Computed values

formula, space group, system, functional, remark, calculated bandgap energy [eV], experiment
CGe2Si2, #160, -, LDA, -, 0.00, -
ordered In0.25Ga0.75As, #6, same cell size and shape as InGa3P4, HSE06, -, 1.37, "In0.25Ga0.75As (alloy, F-43m): band gap 1.18 eV (film, strained on GaAs, optical measurement)"
LiCd2InTe4 (lithium cadmium indium telluride), #121, -, HSE06, -, 1.94, -
Li2TeBr6, #162, -, HSE06+D3, -, 3.08, -
Pb5SnS5Te, #156, -, HSE06, doubtful, 0.62, -
Ca3PCl3, #6, same cell size and shape as Cd3PCl3, RS-DDH, -, 3.59, -
intermetallic SrGa2Bi, #123, same cell size and shape as SrSn2Bi, PBEsol, -, 0.00, -
BaSr2CaSe4, P2/m, on the lattice of BaSr2CaTe4, r2SCAN, -, 2.69, -
Mg2ZnO3 (magnesium zinc oxide), #164, -, HSE06, -, 4.94, -
Hf2ZrTi3N6, C2/m, +1.6% uniaxial strain along [100], r2SCAN, -, 0.00, -
AlHF2, #15, -, GW (G0W0@PBEsol), -, 9.56, -
SrMg2As2 (strontium magnesium arsenide), #164, "+4.5% [0001] uniaxial strain, lateral dimensions fixed", B3LYP, -, 2.57, -
wurtzite BP, P63mc, +1% biaxial strain in the (10-10) plane, TM, -, 0.81, "unstrained BP (adamantine, F-43m): band gap 2.0 eV (300 K)"
ordered Cs0.5K0.5NaSe, #99, -, DD-RSH-CAM, -, 3.66, -
PtNiSi (platinum nickel silicide), #156, "ε_[1-100] = +1.2%, uniaxial", HSE06, -, 0.00, "unstrained PtNiSi (P-62m): band gap 0 eV (metallic, no gap)"
niobium arsenide, #187, -, HSE06, -, 0.00, "NbAs (I41md): band gap 0 eV (a metal, no gap)"